DFT results

| crystal | symmetry | system | experiment | theory | atomic volume [Å³ per atom] |
|---|---|---|---|---|---|
| Be2SeTe | P-4m2, No. 115 | - | - | r²SCAN+D3(BJ)-ATM | 20 |
| Sb2O2S | P21/m, No. 11 | - | - | MACE-MPA-0+D3(BJ) (machine-learned potential) | 20 |
| Ti3SnO8 | P-43m | - | - | HSE06 hybrid DFT | 10 |
| Ca2IrO3 | Immm, No. 71 | - | - | HSE06 hybrid DFT | 13 |
| Li4AgCl5 | R-3m, No. 166 | - | - | HSE06 hybrid DFT | 18 |
| Ag2Ga2GeO6 | C2/m | at 12 GPa | - | DFT-LDA | 11 |
| CaCo2SiP | Fmm2, No. 42 | - | - | MACE-MPA-0 (machine-learned potential) | 15 |
| CsGeO6I | P312, No. 149 | - | - | LAK | 17 |
| Ga4Te3Se3 | P1, No. 1 | - | - | HISS | 28 |
| Zn5Cu4 | I4/mmm | at 4 GPa | - | HSEsol | 12 |
| IrB2 | Pmmn | - | - | HSE06 hybrid DFT | 9 |
| Ti2AlC MAX phase | P63/mmc | - | - | HISS+SOC | 14 |
| PtSbTe | Pmn21, No. 31 | - | - | vdW-DF-cx | 25 |
| Sc2HfInC | P4/mmm, No. 123 | - | - | vdW-DF-cx | 18 |
| Cu3SbS4 | P-43m | - | Cu3SbS4 (I-42m): volume = 19.55 Å³/atom (diffraction) | DFT (PBEsol) | 19 |
| V2Mn | I4/mmm | -1% biaxial strain in the (110) plane | - | MS-B86bl | 12 |
| Al4Ga2Sb5As | R3, No. 146 | - | - | MACE-MPA-0 (machine-learned potential) | 29 |
| TaRuAs | F-43m, No. 216 | +1.5% isotropic strain within the (111) plane | - | PET-OMat-S (machine-learned potential) | 18 |
| MgY4Se7 | Cm, No. 8 | +2% [010] uniaxial strain | - | MACE-MPA-0 (machine-learned potential) | 26 |
| In4AlPAs4 | R3m, No. 160 | -2% [11-20] uniaxial strain | - | HSE06 hybrid DFT | 26 |
| As3P | P-3m1, No. 164 | - | - | HSE06+D3(BJ) | 21 |
| SiGeO4 | P1, No. 1 | - | - | MACE-MPA-0 (machine-learned potential) | 14 |
| MgScCu2 | Fm-3m, No. 225 | - | - | HSE06 hybrid DFT | 16 |
| selenium(VI) oxide (SeO3) | Pnna, No. 52 | - | SeO3 (P-421c): volume = 15.32 Å³/atom (diffraction) | r2SCAN meta-GGA | 10 |